First-principles data

CsZnInP2 [C2/m], (010) surface, 6.2 Å film by DFT (LDA) (remark: doubtful: the gap is so narrow that the bands may be crossed or inverted) -> calculated band-gap energy 0.1 eV
(1 0 0)-oriented MgPb$_{4}$S$_{4}$Se surface [Imm2], 4.1 Å slab by DFT (PBEsol) -> electron affinity (EA) 3.0 eV
Sr$_{6}$RhGa$_{2}$ [P31m] by DFT (r2SCAN) -> density of states within about 0.4 eV of the Fermi energy 0.680 states/eV per atom
Cu8GaAl2 [P-1] by DFT (r2SCAN) -> E$_{form}$ -0.2 eV per atom
ilmenite zinc metastannate, Cu$_{\mathrm{Sn}}$, 1-in-8 replacement by hybrid DFT (HSE06) (remark: doubtful) -> calculated maximum gap around the Fermi energy 1.756 eV; vs measured: undoped ZnSnO3 (R-3): band gap = 3.7 eV (powder, optical absorption)
La$_{3}$Au$_{8}$Al$_{3}$ [P$\bar{1}$], neutral V$_{\mathrm{Au}}$ (site 4 of 4), 28-atom supercell, referenced to the pure elements by DFT (PBEsol) -> formation energy 1.6 eV
Zr$_{2}$AuGe$_{2}$ [P4/mbm], Hf$_{\mathrm{Zr}}$, 1-in-12 replacement by r2SCAN+SOC -> density of states within about 0.4 eV of the Fermi energy 0.389 states/eV per atom
Hf2TlC [P63/mmc], Ag substituting for Tl, 1 in 8 by rMS-RPBEl -> density of states within about 0.4 eV of the Fermi energy 0.366 states/eV per atom